Calculated properties

Crystal	Space group	System	Method	Remark	Result	experimental value
monoclinic zirconium tin selenide (ZrSnSe4)	P2/m	free-standing 2D crystal, 2 layers thick	optB88-vdW	-	work function 6.2 eV	-
hexagonal ZrSiC2(10-10) surface	P63mc	14.3 Å thick film	HSE06@PBE	-	valence band maximum below the vacuum level 3.5 eV	-
Al3BAs4	R3m	neutral As-on-B antisite, 32-atom cell	PBEsol	-	average outward displacement of the defect's nearest neighbors 0.288 Å; largest atomic shift in the host crystal 0.363 Å	-
tetragonal Al3AsSb2	P-4m2	neutral vacant Sb site (site 3 of 3), periodic cell with 24 atoms	PBE	doubtful	net spin magnetisation per cell 0.333 μB; largest local spin magnetic moment μ_spin 0.019 μB	-
tetragonal intermetallic YNbPd	I4mm	-	PBEsol	-	Debye characteristic temperature from elastic data 261.4 K	-
orthorhombic intermetallic NiPtAl14	Cmmm	-	PBEsol	-	bulk elastic modulus 105 GPa	-
GaAlNP	P3m1	Ge substituting for Ga, 1 in 9	PBEsol	-	lattice constant a 3.525 Å; c 5.785 Å; avg. dopant–NN distance (4 neighbors) 2.104 Å; ΔV_atom/V_atom 0.889 %	-
WMo3S6Se2	P-6m2	neutral Mo vacancy (site 2 of 2), 36-atom cell	PBE+D3(BJ)	doubtful: the moment doesn't fit the electron count, so bands are partly filled on this k-mesh	calculated HOMO-LUMO gap 0.000 eV	-
6H-CdI2	P-3m1	free-standing 2D crystal, 2 layers thick	r2SCAN+rVV10	-	calculated smallest direct gap 2.919 eV	CdI2 (P63mc): smallest direct gap 3.8 eV (at an unstated temperature, by optical reflectivity, on a single crystal)
monoclinic intermetallic Mn3CoPt2Ni2	C2/m	-	revPBE	-	total magnetic moment per atom 1.7 Bohr magnetons per atom	-
indium nitride (InN)	-	(11-20) face, 5.4 Å thick film	PBEsol	-	electron affinity χ 4.9 eV	InN (P63mc): electron affinity 5.8 eV
trigonal magnesium cadmium zinc oxide (Mg2CdZn3O6)	P3m1	neutral vacant O site (site 4 of 6), periodic cell with 36 atoms	HSE06@PBE	-	calculated maximum bandgap in the neighbourhood of the Fermi energy 1.470 eV; calculated HOMO-LUMO gap 1.470 eV	-
rhombohedral cesium hafnium zirconium iodide (Cs4HfZrI12)	R-3m	-	r2SCAN	doubtful: it includes the strain energy of another functional's geometry	heat of formation -1.6 eV/atom	-
orthorhombic titanium tungsten germanide (Ti2WGe6)	C222	-	PET-MAD-S 1.6 (machine-learned potential)	-	heat of formation -0.2 eV/atom	-
orthorhombic intermetallic TaAl3	Cmmm	Hf on the Ta site, 1 out of 9	PET-OMAD-S (machine-learned potential)	-	substitution energy -0.3 eV	-
SnSb2Te4	-	Ti substituting for Sb in a sheet, 1 in 8	r2SCAN	-	net spin magnetisation per cell 1 μB	-